DFT-PBE gives wurtzite AlN (P63mc) (+1.5% biaxial strain in the (0001) plane) (remark: without LO-TO splitting) a highest-frequency Γ mode without LO–TO splitting of 697 cm⁻¹. Experimentally, AlN (F-43m) has a highest zone-centre phonon of 646 cm⁻¹ (film, infrared spectroscopic ellipsometry).
DFT-PBE predicts that NbW (No. 65) (at 6 GPa) (remark: without LO-TO splitting) has a highest-frequency Γ mode without LO–TO splitting of 238 cm⁻¹.
vdW-DF2 gives hexagonal trilithium phosphide (remark: without LO-TO splitting) a highest-frequency Γ mode without LO–TO splitting of 466 cm⁻¹.
DFT-PBEsol predicts that GaBP<sub>2</sub> (No. 160) (ε<sub>biax</sub> = -3% in the (0001) plane) (remark: without LO-TO splitting) has a highest-frequency Γ mode without LO–TO splitting of 723 cm⁻¹.
PET-OMat-S (machine-learned potential) predicts that Zr<sub>2</sub>Ti<sub>2</sub>Si<sub>3</sub>Ge (No. 6) (remark: without LO-TO splitting) has a highest-frequency Γ mode without LO–TO splitting of 403 cm⁻¹.
DFT (LDA) gives ordered Nb<sub>0.5</sub>Ta<sub>0.5</sub> (No. 221) (remark: without LO-TO splitting) a highest-frequency Γ mode without LO–TO splitting of 199 cm⁻¹.
DFT (LDA) gives MgGeO3 (R-3) (on the lattice of MgSiO3) (remark: without LO-TO splitting) a highest-frequency Γ mode without LO–TO splitting of 806 cm⁻¹. In experiments on unstrained MgGeO3 (R-3), the highest zone-centre phonon is 722 cm⁻¹ (powder, Raman and infrared spectroscopy).
DFT-PBEsol gives ZrHfO4 (I41/a) (remark: without LO-TO splitting) a highest-frequency Γ mode without LO–TO splitting of 699 cm⁻¹.
DFT-PBEsol gives ordered Nb<sub>0.5</sub>Ta<sub>0.5</sub>C (No. 123) (remark: without LO-TO splitting) a highest-frequency Γ mode without LO–TO splitting of 617 cm⁻¹.
SevenNet-0 (machine-learned potential) gives Zn3Ag5 (Pm) (remark: without LO-TO splitting) a highest-frequency Γ mode without LO–TO splitting of 156 cm⁻¹.
PBE+D3(BJ) gives LiLaO<sub>2</sub> (No. 123) (remark: without LO-TO splitting) a highest-frequency Γ mode without LO–TO splitting of 466 cm⁻¹.
GFN1-xTB (tight binding) predicts that ordered Si<sub>0.5</sub>Ge<sub>0.5</sub> (No. 166) (remark: without LO-TO splitting) has a highest-frequency Γ mode without LO–TO splitting of 389 cm⁻¹. Measurements on Si0.5Ge0.5 (diamond-type random alloy, Fd-3m) find a highest zone-centre phonon of 490 cm⁻¹ (film, 300 K, Raman scattering).
DFT-PBEsol predicts that carborundum (SiC) (No. 38) (ε<sub>biax</sub> = +2% in the (001) plane) (remark: without LO-TO splitting) has a highest-frequency Γ mode without LO–TO splitting of 861 cm⁻¹. As measured, unstrained SiC (3-layer polytype, F-43m) has a highest zone-centre phonon of 795 cm⁻¹ (Raman).
SevenNet-l3i5 (machine-learned potential) predicts that Mg<sub>2</sub>CdPAs (No. 156) ((0001) in-plane biaxial strain of +2.4%, no out-of-plane cell relaxation) (remark: without LO-TO splitting) has a highest-frequency Γ mode without LO–TO splitting of 268 cm⁻¹.
PBE+U gives vanadium difluoride (VF<sub>2</sub>) (No. 136) ((001) in-plane biaxial strain of +1%, no out-of-plane cell relaxation) (remark: without LO-TO splitting) a highest-frequency Γ mode without LO–TO splitting of 459 cm⁻¹.
r2SCAN+rVV10 predicts that 2H-copper indium oxide (No. 194) (ε<sub>biax</sub> = -2.4% in the (0001) plane) (remark: without LO-TO splitting) has a highest-frequency Γ mode without LO–TO splitting of 740 cm⁻¹. When unstrained CuInO2 (3-layer polytype, R-3m) is measured, the highest zone-centre phonon is 678 cm⁻¹ (powder, Raman).
PET-OMat-S (machine-learned potential) predicts that Cd<sub>3</sub>BeSe<sub>4</sub> (No. 65) (remark: without LO-TO splitting) has a highest-frequency Γ mode without LO–TO splitting of 567 cm⁻¹.
PBE+D3(BJ) gives InSbSe<sub>3</sub> (No. 160) (lattice fixed to that of BiSbSe<sub>3</sub>) (remark: without LO-TO splitting) a highest-frequency Γ mode without LO–TO splitting of 195 cm⁻¹.
MACE-MPA-0 (machine-learned potential) gives BaHg (No. 221) (lattice fixed to that of SrHg) (remark: without LO-TO splitting) a highest-frequency Γ mode without LO–TO splitting of 83 cm⁻¹.
PBE+D3(BJ) gives Ga4Se3S (P3m1) (-2.4% biaxial strain in the (0001) plane) (remark: without LO-TO splitting) a highest-frequency Γ mode without LO–TO splitting of 340 cm⁻¹. In experiments on unstrained Ga4Se3S (alloy, P-6m2), the highest zone-centre phonon is 324.9 cm⁻¹ (300 K, Raman scattering).
rev-vdW-DF2 predicts that diamond-cubic Ge (Fd-3m) (remark: without LO-TO splitting) has a highest-frequency Γ mode without LO–TO splitting of 264 cm⁻¹. Experiment gives it a highest zone-centre phonon of 301 cm⁻¹ (Raman spectroscopy).
SevenNet-0 (machine-learned potential) predicts that rock-salt hafnium(IV) carbide (ε<sub>biax</sub> = -1% in the (001) plane) (remark: without LO-TO splitting) has a highest-frequency Γ mode without LO–TO splitting of 399 cm⁻¹.
MACE-MPA-0 (machine-learned potential) predicts that B2 NiAl (Pm-3m) (+1% biaxial strain in the (001) plane, other dimensions held) (remark: without LO-TO splitting) has a highest-frequency Γ mode without LO–TO splitting of 262 cm⁻¹.
DFT-r2SCAN predicts that a sheet of CoBrCl (remark: without LO-TO splitting) has a highest-frequency Γ mode without LO–TO splitting of 248 cm⁻¹.